First-principles data

HfSiO4 (I41/amd), -1.5% biaxial strain in the (001) plane | PET-OMat-S+D3(BJ) (machine-learned potential) | average volume per atom 10.6 Å³ per atom; vs expt.: unstrained HfSiO4 (I41/amd): volume = 10.73 Å³/atom (diffraction)